1. InVSe2 (P-6m2), +0.75% shear strain between [0001] and [1-100]: WC N(E) within ~0.2 eV of E_F 0.558 states/eV per atom, average electron speed at the Fermi level 3.501 10⁵ m/s
2. orthorhombic Sr2Ni4Si3Ge (Amm2): PBEsol N(E) within ~0.4 eV of E_F 0.629 states/eV per atom, frequency of the highest optical mode at Γ in the computed cell 352.4 cm⁻¹, energy of mixing ΔE_mix (reference states: SrNi2Si2 and SrNi2Ge2, both in space group I4/mmm) -1.336 meV per atom
3. HfZrSnS6 (Cm), +1% biaxial strain in the (001) plane: evGW0@PBEsol theoretical min. direct gap 2.134 eV
4. tetragonal NaCa2AsO (P4/mmm): mBJ conduction-band effective mass 0.33 m0
5. Li6S2Se (I4/mmm): PBEsol enthalpy of formation -1.33 eV atom⁻¹
6. spinel zinc gallate: HSE06+BSE real part of the complex refractive index at 589 nm with excitonic effects 2.022 [experiment: refractive index 1.91 (spectroscopic ellipsometry)]
7. AgIr2Cu (P4/mmm), on the lattice of RuIr2Cu: HSE06 theoretical E_g 0.00 eV
8. trigonal TiNb3S5Se3 (P3m1): rVV10 theoretical density 4.749 g cm⁻³, average nearest-neighbor distance ⟨d_NN⟩ 2.534 Å, unit-cell edge length a 3.458 Å, lattice parameter c 24.44 Å, mean Nb-site bond distance (CN = 6) 2.553 Å
9. Y2Ir3Zn (R-3m): N12 N(E) within ~0.2 eV of E_F 0.693 states/eV per atom
10. orthorhombic W3Mo5 (Fmmm): PBEsol V/N 15.5 Å³ per atom
11. LaTaO4 (Cmc21): HLE16 direction-averaged optical dielectric constant 5.623, n_∞ (orientational average) 2.371 [experiment: LaTaO4 (monoclinic P21/c): electronic permittivity 4.63 (ceramic, 300 K, infrared reflectivity fit)]
12. cubic NbCo4Al (F-43m), uniaxially strained by -1.5% along [001]: WC N(E) within ~0.2 eV of E_F 1.236 states/eV per atom